MACE-MPA-0+D3(BJ) (machine-learned potential) run on ordered MoS0.25Se0.25Te1.5 [Pm, no. 6] finished: cell volume per atom = 23.2 Å3/atom
DFT (PBEsol) run on trigermanium tetranitride [P31c, no. 159] finished: lattice constant a = 8.224 Å, c = 5.947 Å, density = 5.223 g/cm³, average nearest-neighbor distance ⟨d_NN⟩ = 1.834 Å; vs expt.: a = 8.202, c = 5.941 Å (powder), density = 5.25 g/cm³ (α)
PBEsol+D3 run on trigonal tellurium [P3221, no. 154], uniaxial [11-20] strain of -0.8% finished: E_strain = 0.225 meV atom⁻¹, uniaxial normal stress (compression negative) = -0.264 GPa
PBE+D4 run on ordered AlSe0.5S0.5 [R3m, no. 160], under biaxial strain of +2.4% in the (0001) plane, other dimensions fixed finished: CBM effective mass = 0.48 m_e